- MnBr₂·2H₂O (C2/m): r2SCAN+rVV10 average volume per atom 14.2 Å³ per atom
- MoAl5 (P6322): r²SCAN average volume per atom 15.1 Å³ per atom [experimental value: volume 15.43 Å³/atom (diffraction)]
- Fe2 P2 Rb1 (I4/mmm): r²SCAN average volume per atom 20.7 Å³ per atom
- Bi2CuO2Br3 (Imm2): r2SCANh average volume per atom 21.5 Å³ per atom
- Cr1 Mg1 Mn3 O8 (Cm): r2SCAN+U average volume per atom 10.9 Å³ per atom
- Eu1 F6 La1 Rb1 (P3): r²SCAN average volume per atom 15.8 Å³ per atom
- cadmium carbonate (R32): r²SCAN average volume per atom 11.7 Å³ per atom [experimental value: CdCO3 (R-3c): volume 11.39 Å³/atom (diffraction)]
- Cu1 Na2 Ni1 O4 (C2/m): r2SCAN+U average volume per atom 10.3 Å³ per atom
- Cr1 Mo1 O3 (R3̄): r2SCAN+U average volume per atom 10.8 Å³ per atom
- B1 Cu1 Ti1 (Pnma): r²SCAN average volume per atom 10.8 Å³ per atom
- KFeF3 (I4/mcm): r2SCAN+U average volume per atom 14.0 Å³ per atom [experimental value: KFeF3 (Pm-3m): volume 13.98 Å³/atom (diffraction)]
- ScCo2B2 (I4/mmm): GGA-PBE average volume per atom 10.2 Å³ per atom
- hcp indium, no spin: GGA-PBE average volume per atom 27.7 Å³ per atom [experimental value: In (I4/mmm): volume 26.02 Å³/atom (diffraction)]
- As1 K2 O5 V1 (Pm): r²SCAN average volume per atom 17.6 Å³ per atom
- Gd2ONF (P3m1): r²SCAN average volume per atom 14.5 Å³ per atom
- lithium hexafluorotantalate (R3̄): r²SCAN average volume per atom 13.3 Å³ per atom
- PbS (I4mm): GGA-PBE average volume per atom 30.9 Å³ per atom [experimental value: PbS (Fm-3m): volume 25.98 Å³/atom (200 K, diffraction)]
- Tl2AgScF6 (Fm-3m): r²SCAN average volume per atom 17.1 Å³ per atom
- CsCuO2 (Cmcm): GGA-PBE average volume per atom 22.9 Å³ per atom [experimental value: volume 21.59 Å³/atom (diffraction)]
- Cr1 Fe1 S4 Ti1 (Imma): r²SCAN average volume per atom 18.2 Å³ per atom
- Hf1 Li1 N1 S1 (R3̄m): r²SCAN average volume per atom 14.1 Å³ per atom
- HoAuIn (P-62m): r²SCAN average volume per atom 22.4 Å³ per atom [experimental value: volume 22.02 Å³/atom (diffraction)]
- MnSnO4 (I41md): r²SCAN average volume per atom 10.7 Å³ per atom
- As2 Li2 Sr1 (C2/m): HSEsol average volume per atom 21.1 Å³ per atom